Computed values

Task: estimate the LDA result for a sheet of GaTe (+0.8% biaxial strain in its plane) (remark: without LO-TO splitting).
Answer: maximum zone-center phonon frequency (no LO-TO splitting) 290 cm⁻¹

Task: estimate the PBEsol result for AsGaInN (I2_12_12_1).
Answer: ρ 6.181 g cm⁻³, mean nearest-neighbour distance 2.160 Å, length of lattice vector a 5.211 Å, b-axis lattice constant 5.407 Å, c lattice constant 10.43 Å and N-site bond length averaged over the 4 nearest neighbours 2.091 Å

Task: estimate the MACE-MPA-0+D3(BJ) (machine-learned potential) result for CaSO4 (F-43m).
Answer: formation energy -2.26 eV/atom
In the lab, CaSO4 (Cmcm) shows a formation enthalpy of -1434.5 kJ/mol (298 K, anhydrous).

Task: estimate the PBE result for pyrite-type SnO2 (Pa-3) (at 6 GPa).
Answer: length of lattice vector a 5.108 Å, ρ 7.512 g cm⁻³, mean nearest-neighbour distance 2.086 Å, minimum distance from O to its nearest neighbors 2.086 Å, maximum distance from O to its first-shell neighbors 2.086 Å and relative change in volume ΔV/V0 -2.829 %
In the lab, SnO2 (cassiterite, P42/mnm) at ambient pressure shows a density of 6.99 g/cm³ (gem-quality mineral).

Q: What does SevenNet-l3i5 (machine-learned potential) give for AsGePZn (I2_12_12_1) (under uniaxial strain of +1% in the [010] direction)?
A: The E(ε) − E(0) is 0.354 meV/atom and the tension-positive uniaxial stress is 0.518 GPa.

Q: What does PET-MAD-S 1.6+D3(BJ) (machine-learned potential) give for HfO6Si2 (C222) (remark: without LO-TO splitting)?
A: The maximum zone-center phonon frequency (no LO-TO splitting) is 1143 cm⁻¹.

Q: What does PBE+U give for Fe2O7Si2 (C2/c)?
A: The atomic volume is 11.8 Å³/atom.

Q: What does SevenNet-l3i5 (machine-learned potential) give for Al (Im-3m) (remark: doubtful: the cell is unstable against strain in DFT)?
A: The elastic stiffness coefficient c11 is 38.79 GPa, the elastic stiffness coefficient c12 is 71.63 GPa and the elastic stiffness coefficient c44 is 20.58 GPa.

Task: estimate the PBEsol result for ordered Cd0.4Zn0.6S0.8Se0.2 (R3m) (pressurized to 0.5 GPa).
Answer: calculated lowest direct bandgap 1.210 eV

Q: What does PBE give for brownmillerite In2O5Sr2 (Ima2)?
A: The length of lattice vector a is 15.97 Å, the b-axis lattice constant is 6.146 Å, the c lattice constant is 5.921 Å, the ρ is 5.541 g cm⁻³ and the mean nearest-neighbour distance is 2.189 Å.
When it is measured, a = 15.84, b = 6.049, c = 5.81 Å (diffraction, on the paper's own axes).

Task: estimate the PBE result for rock salt CTa (Fm-3m) (-1% isotropic strain within the (001) plane).
Answer: atomic volume 11.0 Å³/atom
As measured, unstrained CTa (Fm-3m) has a volume of 11.04 Å³/atom (diffraction).

Q: What does PET-OMAD-S (machine-learned potential) give for Lu2N5Sc3 (Immm) (remark: without LO-TO splitting)?
A: The maximum zone-center phonon frequency (no LO-TO splitting) is 611 cm⁻¹.

Task: estimate the PBEsol result for CdMgMnO3 (P3m1) (using the MgCdZnO3 cell parameters).
Answer: mean nearest-neighbour distance 2.009 Å and Mn-site bond length averaged over the 4 nearest neighbours 2.003 Å

Task: estimate the LDA result for ordered In0.5Sc0.5N (P4/mmm).
Answer: formation energy -1.14 eV/atom

Q: What does PBEsol give for ferroelectric LiNbO3?
A: The calculated band gap is 3.39 eV.
In the lab, it shows an optical gap of 3.8 eV (single crystal, approximate, absorption edge at 330 nm).

Q: What does PET-OMAD-S (machine-learned potential) give for NaScSTe (R3m) (R3m order with 50% unlike pairs)?
A: The relative energy vs. the R3m ordering with 33% heteroatomic pairs is 12.88 meV/atom.